Simulation summary

We ran PBE on the Ta-W compound Ta3W4 in R3, #146 (shear strain of +4.5% between the [1-100] and [11-20] directions) and found that its calculated band gap E_g is 0.00 eV.
We ran HSE06 on the scandium copper gallium oxide ScCu2GaO4 in P-3m1, #164 (biaxially strained by +3% in the (0001) plane) and found that its calculated band gap E_g is 2.05 eV.
We ran PBE on the gallium aluminum arsenide Ga2AlAs3 in P3m1, #156 (biaxially strained by -2.4% in the (10-10) plane) and found that its calculated band gap E_g is 0.60 eV.
We ran GW (G0W0@PBE) on ScGe2SbSe5 in P3m1 and found that its calculated band gap E_g is 0.90 eV.
When rorisite (CaClF) in P4/nmm, #129 (biaxially strained by +2.4% in the (100) plane) is calculated with PBE, the calculated band gap E_g is 5.64 eV.
When high quartz (silica) (biaxially strained by -1.5% in the (10-10) plane) is calculated with HSE06@PBE, the calculated band gap E_g is 7.48 eV. Experiment gives unstrained SiO2 (phase not stated) a band gap of 8.8 eV (approximate value).
We ran PBE on MoSi in Pm-3m, #221 and found that its calculated band gap E_g is 0.00 eV.
When the cadmium beryllium sulfide Cd2BeS3 in P3m1, #156 is calculated with HSE06@PBE, the calculated band gap E_g is 2.56 eV.
We ran PBE on MoRhIr2 in P3m1 (on the lattice of MoRhCo2) and found that its calculated band gap E_g is 0.00 eV.
When AlAs2Ga5P4 in Cm, #8 is calculated with r²SCAN, the calculated band gap E_g is 1.76 eV.
We ran PBE0@PBE on Mg2ZnO3 in P-3m1 (+2.4% biaxial strain in the (0001) plane, other dimensions held) and found that its calculated band gap E_g is 5.27 eV.
When ordered Sn0.5Ge0.5Se in Pmn21, #31 is calculated with LDA+SOC, the calculated band gap E_g is 0.33 eV.
We ran GFN1-xTB (tight binding) on C6Si5Sn in P3m1, #156 (biaxially strained by -2.4% in the (0001) plane) and found that its calculated band gap E_g is 1.59 eV.
When hexagonal cadmium telluride in P63mc, #186 (+1.5% uniaxial strain parallel to [1-100]) is calculated with r²SCAN, the calculated band gap E_g is 1.16 eV. When CdTe (P63mc) is measured, the band gap is 1.47 eV (film, UV-Vis absorption).
We ran WC on cubic rhenium trioxide in Pm-3m, #221 (biaxially strained by +1% in the (110) plane) and found that its calculated band gap E_g is 0.00 eV. Measurements on unstrained ReO3 (Pm-3m) find a band gap of 0 eV (a metal, no gap).
We ran PBE+rVV10L on the Sc-Cu compound ScCu2 in I4/mmm, #139 (biaxially strained by -1.6% in the (001) plane) and found that its calculated band gap E_g is 0.00 eV.
We ran PBE on the Ag-Al compound AgAl in R-3m, #166 (under biaxial strain of +2.4% in the (0001) plane, other dimensions fixed) and found that its calculated band gap E_g is 0.00 eV.
When ordered Hf0.25Ti0.75O2 in Pm, #6 is calculated with GFN1-xTB (tight binding) (remark: doubtful: it relaxed to a cell whose proportions differ from the given one's by over 8%), the calculated band gap E_g is 2.04 eV.
We ran PBEsol0 on SnSiC2 in P3m1 (-1.5% biaxial strain in the (0001) plane) and found that its calculated band gap E_g is 3.15 eV.
When BrGaS in Pmmn, #59 is calculated with HSE03, the calculated band gap E_g is 2.10 eV.
We ran HSE06 on SeSnTeZn in P-6m2, #187 (constrained to the CdSnSeTe lattice) and found that its calculated band gap E_g is 0.00 eV.
We ran HSE06+D3(BJ) on BaHfS3 in P63/mmc and found that its calculated band gap E_g is 0.93 eV.
We ran HSE06+D3(BJ) on scandium chloride (ScCl3) in R-3, #148 and found that its calculated band gap E_g is 5.20 eV.
When B2CdHfO6 in R-3, #148 (at a pressure of 3 GPa) is calculated with PBEsol, the calculated band gap E_g is 4.02 eV.
When the Ta-W compound TaW in Cmmm, #65 (+2% uniaxial strain parallel to [010]) is calculated with PW91, the calculated band gap E_g is 0.00 eV.
When rutile SnO2 in P42/mnm (at 12 GPa) is calculated with PBE, the calculated band gap E_g is 0.69 eV. Experimentally, SnO2 (P42/mnm) at ambient pressure has a band gap of 3.6 eV (bulk).
We ran GW (G0W0@PBE) on cuprite cuprous oxide (biaxially strained by +2.4% in the (001) plane) and found that its calculated band gap E_g is 0.92 eV. When unstrained Cu2O (Pn-3m) is measured, the band gap is 2.17 eV (300 K, direct).
When SSeTeZn3 in P3m1, #156 is calculated with PBE+D3(BJ), the calculated band gap E_g is 0.36 eV.
When GaAl3O6 in Cm (+0.8% uniaxial strain along [001]) is calculated with PBEsol, the calculated band gap E_g is 3.77 eV. As measured, GaAl3O6 (alloy, R-3c) has a band gap of 7.88 eV (film, XPS energy-loss onset).
When silver tantalate (AgTaO3) in R-3c, #167 (+0.75% uniaxial strain parallel to [0001]) is calculated with HSE06, the calculated band gap E_g is 3.16 eV.
When the hafnium titanium vanadium nitride Hf2Ti2VN5 in I4/mmm, #139 (at a pressure of 16 GPa) is calculated with PBEsol, the calculated band gap E_g is 0.00 eV.
We ran r²SCAN on ordered Zr0.5Ti0.5Si0.5Ge0.5 in Pmmm, #47 (+2% uniaxial strain parallel to [001]) and found that its calculated band gap E_g is 0.00 eV.